Zn8Se2Te5S (No. 6) was studied in PET-MAD-S 1.6 (machine-learned potential), where its arithmetic mean of the Voigt and Reuss shear moduli equals 25.66 GPa, its Hill Young's modulus EH equals 66.12 GPa, its highest Γ-point phonon frequency of the simulation cell equals 284.0 cm-1, its mixing energy relative to Zn4SeTe3 and Zn4SeS3 in the R3m structure equals 18.93 meV per atom, its Poisson's ratio (Voigt–Reuss–Hill average) equals 0.288 and its polycrystalline longitudinal sound velocity equals 3.989 km s⁻¹.
beta-Si3N4 (P63/m) was studied in PBE, where its ΔEf equals -1.10 eV atom⁻¹. Measurements on it find a formation enthalpy of -828 kJ/mol (powder, 298.15 K, fluorine combustion calorimetry).
Within PET-OMat-S (machine-learned potential), Ti2TaNbCo12 (No. 139) is found to have a bulk elastic modulus of 204 GPa.
TaNbCo6 (Amm2) was studied in PBE, where its unit cell dimension a equals 4.145 Å, its length of lattice vector b equals 5.163 Å, its unit cell dimension c equals 8.944 Å, its crystallographic density Dx equals 10.89 g/cm³, its mean nearest-neighbour distance equals 2.481 Å and its average distance between Nb and its 12 nearest neighbours equals 2.590 Å.
Within PBE, a V_Ga[0] center in zinc-blende gallium antimonide (32-atom cell, Sb-rich) (remark: doubtful) is found to have a formation enthalpy of 1.86 eV.
A two-dimensional crystal of PbSe (lead(II) selenide) (No. 63) (2 layers) was studied in LDA, where its calculated minimum direct band gap equals 0.960 eV. When bulk PbSe (rocksalt, Fm-3m) is measured, the smallest direct gap is 0.29 eV (300 K, direct).
Within PBEsol, a (110)-oriented surface of Ti2ZrCN2 (No. 107) (8.7 Å film) is found to have an electron work function of 2.94 eV.
AgBa3N (P63/mmc) was studied in PBEsol, where its calculated band gap equals 0.00 eV.
Hg substituting for Al (next to 3 As and 1 P) in Al2PAs (P3m1) (1 in 18) was studied in PBEsol, where its energy of substitution equals 1.95 eV.
Within PBE0@PBE, a (010)-oriented surface of GaAl3As3Sb (No. 8) (10.2 Å film) is found to have an ionization energy of 5.78 eV.
rock-salt titanium mononitride was studied in PBE, where its D(E) averaged from about 0.4 eV below to about 0.4 eV above EF equals 0.381 states/eV per atom.
Within r²SCAN, a neutral Sc vacancy (site 1 of 2) in Sc3AlN4 (C2/m) (32-atom cell, from the pure elements) is found to have a formation enthalpy of 9.61 eV.